{"formula": "strontium aluminum fluoride", "sg": "P2₁/c", "xc": "r2SCAN+rVV10", "volume [Å3/atom]": 12.4, "experimental value": "volume 12.76 Å³/atom (295 K, diffraction)"}
{"formula": "Nb-Au compound NbAu₃", "sg": "I4/mmm", "xc": "r2SCAN+rVV10", "plasma frequency for light polarized along a [eV]": 4.18, "ω_p,b [eV]": 4.18, "unscreened plasma frequency along c [eV]": 4.05, "plasma frequency maximized over polarization directions [eV]": 4.18}
{"formula": "indium niobium oxide (InNb₃O₉)", "sg": "Pc", "xc": "r2SCAN+rVV10", "volume [Å3/atom]": 12.8}
{"formula": "Hf3MoZn2", "sg": "P-3m1", "xc": "r2SCAN meta-GGA", "total magnetic moment per atom [μB per atom]": 0.00}
{"formula": "yttrium scandium silicide (YScSi)", "sg": "I4/mmm", "xc": "r2SCAN meta-GGA", "largest atom-resolved magnetic moment [μ_B]": 0.22, "volume magnetization μ_0M [T]": 0.14, "unsigned degree of spin polarisation at E_F [%]": 44, "energy of the lowest non-ferromagnetic order relative to the ferromagnetic state [meV per magnetic atom]": 10}
{"formula": "lithium chromium titanate", "sg": "P4₃22", "xc": "r2SCAN+U", "largest atom-resolved magnetic moment [μ_B]": 2.40, "volume magnetization μ_0M [T]": 0.00, "energy of the lowest non-ferromagnetic order relative to the ferromagnetic state [meV per magnetic atom]": -22}
{"formula": "gadolinium nickel oxide (Gd₂Ni₂O₅)", "sg": "C2/c", "xc": "r2SCAN meta-GGA", "largest atom-resolved magnetic moment [μ_B]": 6.85, "volume magnetization μ_0M [T]": 0.00, "energy of the lowest non-ferromagnetic order relative to the ferromagnetic state [meV per magnetic atom]": -11}
{"formula": "actinium neptunium oxide (Ac₆NpO₁₂)", "sg": "R3̄", "xc": "HSE06 hybrid DFT", "calculated direct gap E_g^dir [eV]": 3.68, "calculated band gap with SOC [eV]": 3.32}
{"formula": "ordered In₀.₅Ga₀.₅AlO₃", "sg": "C2/c", "xc": "r2SCAN meta-GGA", "volumetric mass density [g/cm^3]": 4.79, "energy above the convex hull of competing phases [meV/atom]": 105, "atomisation energy per atom [eV/atom]": 5.47}
{"formula": "magnesium orthotellurate", "sg": "R3̄", "xc": "HSE06 with independent particles", "Abbe number ν_d calculated with HSE06 bands": 54.1, "ion-clamped IPA dielectric constant computed on HSE06 bands": 2.99, "HSE06 absorption coefficient at 193 nm [per μm]": 13.95}
{"formula": "BaGa12O19", "sg": "P63mc", "xc": "HSE06 hybrid DFT", "total magnetic moment per atom [μB per atom]": 0.00}
{"formula": "Mn₂Sr₂Sb₂O", "sg": "P6₃/mmc", "xc": "r2SCAN+rVV10", "remark": "without LO-TO splitting", "highest optical phonon frequency at Γ [cm^-1]": 646}
{"formula": "ordered In₀.₇₅Al₀.₂₅N", "sg": "Cm", "xc": "r2SCAN+rVV10", "volumetric mass density [g/cm^3]": 6.31, "energy above the convex hull of competing phases [meV/atom]": 66, "atomisation energy per atom [eV/atom]": 4.32}
{"formula": "Mg3Ni2Ga", "sg": "Fd-3m", "xc": "isotropic Eliashberg theory in r2SCAN", "T_c from the isotropic Eliashberg equations using r2SCAN with any SOC correction applied [K]": 0.0}
{"formula": "strontium hafnium selenide (Sr₆HfSe₈)", "sg": "Fm3̄m", "xc": "r2SCAN meta-GGA", "bulk modulus B_0 [GPa]": 41}
{"formula": "Mg-Tl compound Mg₅Tl₃", "sg": "Cmmm", "xc": "r2SCAN meta-GGA", "volumetric mass density [g/cm^3]": 6.58, "energy above the convex hull of competing phases [meV/atom]": 11, "atomisation energy per atom [eV/atom]": 1.90, "DOS(E_F) [per eV per atom]": 0.34}
{"formula": "tantalum aluminum carbide (Ta₆AlC₄)", "sg": "Cmcm", "xc": "r2SCAN meta-GGA", "intraband plasma energy at the r2SCAN level [eV]": 3.13, "electrical resistivity of a square nanowire 8 nm wide at 300 K (r2SCAN) [μΩ·cm]": 87.6, "phonon-limited resistivity at 77 K from the Ziman formula (r2SCAN) [μΩ·cm]": 11.50, "r2SCAN Drude scattering time τ at 300 K [fs]": 6.6, "phonon-limited (1/ρ)(dρ/dT) at T = 300 K [% per K]": 0.399, "ρ_max/ρ_min over crystal directions in r2SCAN": 1.21}
{"formula": "La-Y-Pd compound LaYPd₄", "sg": "Cmcm", "xc": "r2SCAN meta-GGA", "r2SCAN square-wire resistivity ρ (w = 8 nm, T = 300 K, any SOC correction included) [μΩ·cm]": 37.7, "Drude momentum relaxation time of electrons at 300 K in r2SCAN, with any spin-orbit coupling correction included [fs]": 27.8, "electrical resistivity due to phonon scattering at 77 K in the Ziman approximation, using r2SCAN with any correction for spin-orbit interaction [μΩ·cm]": 3.99, "plasma frequency (r2SCAN, with any SOC correction) [eV]": 2.94, "d ln ρ_e-ph/dT at T = 300 K (r2SCAN, SOC-corrected where applicable) [% per K]": 0.348, "maximum-to-minimum directional resistivity ratio": 1.61}
{"formula": "barium zincate", "sg": "P3₁21", "xc": "r2SCAN, quasi-harmonic to first order", "α_V/3 at 300 K (r2SCAN) [10⁻⁶/K]": 9.8, "average linear thermal expansion coefficient from 300 to 1000 K calculated with r2SCAN [10⁻⁶/K]": 10.9, "r2SCAN-calculated mean Grüneisen constant at 300 K": 1.25, "α_V B_T (300 K, r²SCAN) [MPa/K]": 2.66}
{"formula": "DyTiSbO6", "sg": "P312", "xc": "r2SCAN0", "volumetric mass density [g/cm^3]": 6.45, "energy above the convex hull of competing phases [meV/atom]": 25}
{"formula": "Zr₃SiO₈", "sg": "I4̄2m", "xc": "G0W0 with spin-orbit coupling", "calculated electronic band gap [eV]": 6.15}
{"formula": "ordered ZnSe₀.₂S₀.₈", "sg": "I4̄m2", "xc": "r2SCAN meta-GGA", "κ_L along the highest-κ direction at 300 K (r2SCAN, BTE) [W/(m·K)]": 19.56}
{"formula": "La₅B₂O₂N₄", "sg": "C2/m", "xc": "r2SCAN meta-GGA", "volume [Å3/atom]": 15.2}
{"formula": "Hf4GaN2", "sg": "P63/mmc", "xc": "r2SCAN meta-GGA", "remark": "the magnetic order is undecided", "largest atom-resolved magnetic moment [μ_B]": 0.07, "volume magnetization μ_0M [T]": 0.06, "unsigned degree of spin polarisation at E_F [%]": 12}
{"formula": "V₂MnBaLi₂O₈", "sg": "P3̄", "xc": "r2SCAN+U", "thermal-conductivity-weighted median phonon mean free path Λ_50 at 300 K (Boltzmann transport, r2SCAN with Hubbard U) [nm]": 22.8, "r2SCAN+U BTE 4ph share of heat-carrying phonon scattering at T = 300 K [%]": 8.0}
{"formula": "Mn3Fe3(PO4)4", "sg": "P-1", "xc": "r2SCAN meta-GGA", "ΔE_f [eV/atom]": -2.14}
{"formula": "Tm-Mg-Au compound TmMg₃Au₂", "sg": "Pmc2₁", "xc": "r2SCAN meta-GGA", "volumetric mass density [g/cm^3]": 8.45, "energy above the convex hull of competing phases [meV/atom]": -2, "DOS(E_F) [per eV per atom]": 0.42}
{"formula": "potassium cadmium gold selenide (KCdAuSe₂)", "sg": "Cmme", "xc": "the Bethe-Salpeter equation (on r2SCAN's bands)", "E_b^BSE (lowest singlet exciton) [eV]": 0.183, "singlet–triplet exchange splitting of the lowest exciton [meV]": 25.0, "E(first non-dark singlet) − E(S_1) [meV]": 139, "energy separation from S_1 to the first bright excitonic state [meV]": 139}
{"formula": "Ca-Ni compound CaNi₅", "sg": "P6/mmm", "xc": "r2SCAN+rVV10, for the best-conducting or the mean polarisation", "lowest plasmon energy for the most conductive or the average polarisation [eV]": 8.08}
{"formula": "potassium manganese chromium sulfide (K₂MnCr₂S₆)", "sg": "C2/m", "case": "temperature: 300, mass of: K, mass: 137.3", "xc": "Boltzmann equation in r2SCAN, with K's mass set to 137.3", "mean fractional linewidth ⟨Γ/ω⟩ at T = 300 K from the phonon BTE (r2SCAN, one element assigned a different mass) [%]": 1.22, "wave-like tunneling fraction of the lattice thermal conductivity at 300 K from the Boltzmann transport equation in r2SCAN with the mass of one element altered [%]": 5.36, "four-phonon contribution to the total scattering rate of heat-carrying phonons at 300 K with one element's mass modified (BTE, r2SCAN) [%]": 8.9, "phonon MFP at 50% κ_L accumulation at 300 K from the r2SCAN BTE with the atomic mass of one element modified [nm]": 13.6}
{"formula": "Fe-Al compound Fe₈Al₃", "sg": "R3̄m", "xc": "r2SCAN meta-GGA", "ΔE_f [eV/atom]": -0.17}
{"formula": "ordered Mg₀.₂Zn₀.₈Te", "sg": "P3m1", "xc": "HSEsol", "static dielectric constant κ": 9.2}